Simulation summary

crystal, space group, case, lab value, method, result
RhCoSi2, P21, -, -, r2SCAN+rVV10, volume per atom 11.7 Å³ per atom
half-Heusler BiPdLu, -, -, -, r²SCAN, volume per atom 24.0 Å³ per atom
YF3, P31c, -, YF3 (Pnma): volume = 11.95 Å³/atom (diffraction), r2SCAN0, volume per atom 11.3 Å³ per atom
NiCs2Sb2, Pmma, -, -, r²SCAN, ΔE_f -0.43 eV per atom
Ce3SiCl3, Pm-3m, -, -, r²SCAN, ΔE_f -1.85 eV per atom
PaO2F, P-3m1, -, -, r2SCAN+rVV10, total magnetic moment per atom 0.00 μ_B/atom
HgIBr, Cm, -, -, r2SCAN+rVV10, density ρ 6.31 g/cc; decomposition energy ΔE_d (compound minus competing phases) 11 meV per atom; cohesion energy 1.65 eV per atom
PdNbP, Pnma, -, -, r²SCAN, density ρ 8.62 g/cc; decomposition energy ΔE_d (compound minus competing phases) 95 meV per atom; cohesion energy 5.37 eV per atom; DOS at E_F 0.24 per eV per atom
TiHg, P4/mmm, -, -, r²SCAN, total magnetic moment per atom 0.00 μ_B/atom
KCu2Sb2, I4/mmm, -, -, r2SCAN+rVV10, volume per atom 23.2 Å³ per atom
Mn3Co2LiO8, C2/m, element: Mn, -, PBEsol+U+V, average linear-response Hubbard U 7.29 eV; mean linear-response V (metal–ligand) 1.07 eV; d-projected weight at the valence-band maximum (VBM) within PBEsol+U+V 27 %
PbMn4Sb3, P63/mmc, -, -, r²SCAN, largest local moment 3.98 μB; spontaneous magnetization 0.98 T; magnitude of the spin polarisation of the Fermi-level density of states 30 %; ferromagnetic stabilization energy relative to the lowest competing magnetic order 88 meV per magnetic atom
CsLaO2, P-3m1, -, -, HSE, calculated E_g^dir 3.01 eV
CrBa2F6, P4/mbm, -, -, r²SCAN, largest local moment 2.85 μB; spontaneous magnetization 0.00 T; ferromagnetic stabilization energy relative to the lowest competing magnetic order -34 meV per magnetic atom
GaCsSe3, P21/c, -, -, r2SCAN+rVV10, energy to release solid Se -0.02 eV per Se atom; first-stage gravimetric selenium release capacity 18.0 %
CuCa2O3, Immm, -, "ordered moment = 0.1 μB (for Cu, approximate value)", GGA-PBEsol, largest local moment 0.21 μB; spontaneous magnetization 0.00 T; ferromagnetic stabilization energy relative to the lowest competing magnetic order -5 meV per magnetic atom
ReFeMn2O6, P1, -, ReFeMn2O6 (P21/c): saturation moment per atom = 0.5 μB (magnetisation), r2SCAN+U, total magnetic moment per atom 0.00 μ_B/atom
MnCs3Cl5, P63/mcm, -, -, r2SCAN+rVV10, volume per atom 31.4 Å³ per atom
AgNaF6, R-3, -, -, r²SCAN, calculated E_g^dir 2.08 eV
YGdN2, R-3m, -, -, GGA-PBE, volume per atom 15.1 Å³ per atom
PtBaH6, R-3, -, -, HSE, calculated E_g^dir 3.70 eV
Fe2Mn2O5, C2/m, -, -, r²SCAN, density ρ 5.10 g/cc; decomposition energy ΔE_d (compound minus competing phases) 37 meV per atom; cohesion energy 5.12 eV per atom; DOS at E_F 0.05 per eV per atom
ScTlCs2F6, R3, -, -, r²SCAN, total magnetic moment per atom 0.00 μ_B/atom
hexagonal MnNiGa, P63/mmc, -, -, r²SCAN, largest local moment 3.76 μB; spontaneous magnetization 1.19 T; magnitude of the spin polarisation of the Fermi-level density of states 3 %; ferromagnetic stabilization energy relative to the lowest competing magnetic order 77 meV per magnetic atom